MS1 gives As₂Ir₂O₇ in Fd3̄m an average DOS within approximately ±0.4 eV of the Fermi level of 0.319 states/eV per atom.
r2SCAN+D3(BJ) predicts that Zr5SSe8Te in P3m1 has an average DOS within approximately ±0.4 eV of the Fermi level of 0.177 states/eV per atom.
rev-vdW-DF2 predicts that Zr₄SSe₆Te in Cm has an average DOS within approximately ±0.4 eV of the Fermi level of 0.404 states/eV per atom.
DFT-LDA gives CoCr in Pm3̄m (remark: doubtful) an average DOS within approximately ±0.4 eV of the Fermi level of 1.150 states/eV per atom, a spin polarization near E_F of 38.89 % and a largest on-site spin moment of 1.482 μB.
LAK predicts that MoTi₃Si₄C₈ in R3m (pressure: 6 GPa) has an average DOS within approximately ±0.4 eV of the Fermi level of 0.207 states/eV per atom.
Experimentally, PtMn (P4/mmm) has an ordered moment of 4.3 μB (powder, for Mn, 295 K, neutron diffraction). rSCAN gives CuAu-I-type PtMn an average DOS within approximately ±0.4 eV of the Fermi level of 0.343 states/eV per atom and a largest on-site spin moment of 4.017 μB.
HSE06+D3(BJ) gives WTiS₂Se₂ in P3̄m1 (+1% biaxial (0001) strain at constant perpendicular cell length) an average DOS within approximately ±0.4 eV of the Fermi level of 0.159 states/eV per atom, an E_strained − E_unstrained of 2.959 meV/atom and a ⟨σ_∥⟩ (tension positive) of 2.513 GPa.
HSE gives Al₇NiRh₂Cu₄ in C2/m an average DOS within approximately ±0.4 eV of the Fermi level of 0.209 states/eV per atom.
HSE predicts that Re3Pd5 in P2/m (on the lattice of Mn3Pd5) has an average DOS within approximately ±0.4 eV of the Fermi level of 0.907 states/eV per atom.
GGA-PBEsol predicts that Ag₃MnSe₄ in I4̄2m (opposite spins on successive (001) layers) has an average DOS within approximately ±0.4 eV of the Fermi level of 0.467 states/eV per atom, a largest on-site spin moment of 2.382 μB and an energy difference ΔE with respect to the ferromagnetically initialised state of 27.73 meV per Mn atom.
r2SCAN+D3(BJ) gives ReMo₃S₆Te₂ in Imm2 (+1.5% biaxial (010) strain at constant perpendicular cell length) an average DOS within approximately ±0.4 eV of the Fermi level of 0.323 states/eV per atom, an E_strained − E_unstrained of 5.394 meV/atom and a ⟨σ_∥⟩ (tension positive) of 2.978 GPa.
vdW-DF-C09 predicts that HgCdSe₂ in P4/mmm has an average DOS within approximately ±0.4 eV of the Fermi level of 0.303 states/eV per atom.
r²SCAN gives SbIr₇ in Fm3̄m an average DOS within approximately ±0.4 eV of the Fermi level of 0.696 states/eV per atom, a Hill shear modulus of 177.3 GPa, an isotropic Young's modulus in the Voigt–Reuss–Hill (VRH) scheme of 450.7 GPa, an elastic stiffness constant C11 of 583.2 GPa, an elastic stiffness constant C12 of 165.4 GPa and an elastic stiffness constant C13 of 236.4 GPa.
r²SCAN predicts that Ni₆Fe₆CoMn₃ in I4mm (+3% strain along the [001] axis, no transverse cell relaxation) has an average DOS within approximately ±0.4 eV of the Fermi level of 0.669 states/eV per atom, a spin polarization near E_F of -51.08 %, a largest on-site spin moment of 3.653 μB, an E_strained − E_unstrained of 8.204 meV/atom and a σ_uniaxial (tensile > 0) of 7.372 GPa.
GGA-PBEsol gives Cd₅FeZr₆ in Immm (pressure: 6 GPa) an average DOS within approximately ±0.4 eV of the Fermi level of 0.744 states/eV per atom.
HSE predicts that Ca3W2N6 in I4/mmm (-1% biaxial strain in the (001) plane) has an average DOS within approximately ±0.4 eV of the Fermi level of 0.049 states/eV per atom.
r²SCAN predicts that AlAuSr in Pnma has an average DOS within approximately ±0.4 eV of the Fermi level of 0.435 states/eV per atom.
r2SCAN+rVV10 predicts that Ir₄Zr₄Si₃Ge in Pm has an average DOS within approximately ±0.4 eV of the Fermi level of 0.504 states/eV per atom.
HSE predicts that PtPd₄Mn in C2/m ((001)-plane biaxial strain: +1%) has an average DOS within approximately ±0.4 eV of the Fermi level of 0.592 states/eV per atom, a spin polarization near E_F of -32.50 % and a largest on-site spin moment of 4.488 μB.
r²SCAN gives Mo₃Si₄C₇ in R3m (remark: doubtful: the average over energy may be far from the value at the Fermi level itself, and can even change the other way) an average DOS within approximately ±0.4 eV of the Fermi level of 0.341 states/eV per atom.
HSE06+D3(BJ) gives Hf₄Se₇Te in P3m1 ((0001)-plane biaxial strain: -3%) an average DOS within approximately ±0.4 eV of the Fermi level of 0.129 states/eV per atom.
GFN1-xTB (tight binding) predicts that GaB5P6 in P3m1 (+3% biaxial strain in the (10-10) plane, other dimensions held) has an average DOS within approximately ±0.4 eV of the Fermi level of 0.114 states/eV per atom, an E_strained − E_unstrained of 24.86 meV/atom and a ⟨σ_∥⟩ (tension positive) of 8.860 GPa.
r2SCAN+rVV10 predicts that Ta2Sn3S6Se4 in P3m1 (at 1 GPa) has an average DOS within approximately ±0.4 eV of the Fermi level of 0.260 states/eV per atom.
r2SCAN+D3(BJ) predicts that Pt₂V₂Se₇Te in P3m1 (NM calculation) has an average DOS within approximately ±0.4 eV of the Fermi level of 0.502 states/eV per atom and a relative energy vs. FM start of 323.8 meV per V atom.